{"compound": "LiBe2GaO4", "space_group": "I-42m", "method": "r²SCAN", "density [g/cm³]": 3.88, "energy relative to competing phases [meV atom⁻¹]": 86, "cohesive energy (E_coh) [eV/atom]": 5.41}
{"compound": "TlBaPbBiAsF5", "space_group": "P3m1", "method": "rev-vdW-DF2", "heat of formation [eV/atom]": -2.24}
{"compound": "AgTe2", "space_group": "P-3m1", "system": "wavelength: 633, thickness: 10", "method": "r2SCAN+D4, for the best-conducting or the mean polarisation", "lowest plasmon energy (best-conducting or mean polarization) [eV]": 7.01}
{"compound": "Y4InAlSi4", "space_group": "P4/m", "system": "(130)-oriented surface", "method": "r²SCAN", "surface energy γ [J/m²]": 1.11}
{"compound": "CsRb2Hf3Ge3TaO16", "space_group": "Cm", "method": "r2SCANh", "magnetization M [μB per atom]": 0.00}
{"compound": "Ta5W4B2", "space_group": "Cmmm", "system": "(130)-oriented surface", "method": "r²SCAN", "workfunction [eV]": 4.09}
{"compound": "NaBiFeTaO6", "space_group": "R3", "method": "r2SCAN+U", "heat of formation [eV/atom]": -2.21}
{"compound": "KTlGa2Te3", "space_group": "P2/m", "method": "r2SCAN+rVV10", "magnetization M [μB per atom]": 0.00}
{"compound": "Si5As6H2", "space_group": "I-43m", "method": "r²SCAN", "heat of formation [eV/atom]": -0.06}
{"compound": "TiNb3Zn", "space_group": "P4mm", "method": "r²SCAN", "heat of formation [eV/atom]": -0.07}
{"compound": "C10H17", "space_group": "P-1", "method": "HSE06+D3", "calculated Eg^dir [eV]": 3.57, "density [g/cm³]": 1.09, "energy relative to competing phases [meV atom⁻¹]": 76}
{"compound": "HfSiO4", "space_group": "I41/amd", "method": "HSE", "calculated Eg^dir [eV]": 7.63, "calculated E_gap with SO coupling [eV]": 7.24, "experiment": "HfSiO4 (amorphous): band gap = 6.0 eV"}
{"compound": "Tl4Si2Te5Se", "space_group": "C2", "method": "r2SCAN's bands fitted to HSE06's (with spin-orbit coupling)", "band gap used in the calculation (HSE06 with spin-orbit coupling) [eV]": 0.83}
{"compound": "ZnGaAs3", "space_group": "Pnn2", "system": "(011)-oriented surface", "method": "r²SCAN", "remark": "may be polar", "surface energy γ [J/m²]": 0.65}
{"compound": "Ag2CdSiTe2Se2", "space_group": "C2", "method": "r2SCAN+rVV10", "modulus of rigidity [GPa]": 14, "Young's modulus [GPa]": 37}
{"compound": "Co2Si3P", "space_group": "P-4m2", "method": "r²SCAN", "magnetization M [μB per atom]": 0.00}
{"compound": "Ba2HgTaO6", "space_group": "Fm-3m", "method": "r²SCAN", "calculated band-gap energy [eV]": 0.00}
{"compound": "Zn3AlPS3", "space_group": "Amm2", "system": "(010) surface", "method": "r²SCAN", "surface energy γ [J/m²]": 0.67}
{"compound": "YB2C4", "space_group": "Pm", "method": "r²SCAN", "heat of formation [eV/atom]": -0.29}
{"compound": "HfSbTe", "space_group": "P4/nmm", "method": "r2SCAN+D4", "heat of formation [eV/atom]": -0.54}
{"compound": "Cr2MoO6", "space_group": "P42/mnm", "method": "r2SCAN+U", "modulus of rigidity [GPa]": 109, "Young's modulus [GPa]": 282}
{"compound": "GeRu3O8", "space_group": "Pmmm", "method": "SCAN", "heat of formation [eV/atom]": -1.35}
{"compound": "BiSbTeSe2", "space_group": "R3m", "method": "HSE", "calculated band-gap energy [eV]": 1.12, "experiment": "BiSbTeSe2 (alloy, R-3m): band gap = 0.26 eV (5 K, onset of infrared transmittance)"}
{"compound": "ZrTiO4", "space_group": "P2/c", "method": "HSE", "heat of formation [eV/atom]": -3.38, "experiment": "ZrTiO4 (Pbcn): formation enthalpy = -2024.1 kJ/mol (298 K)"}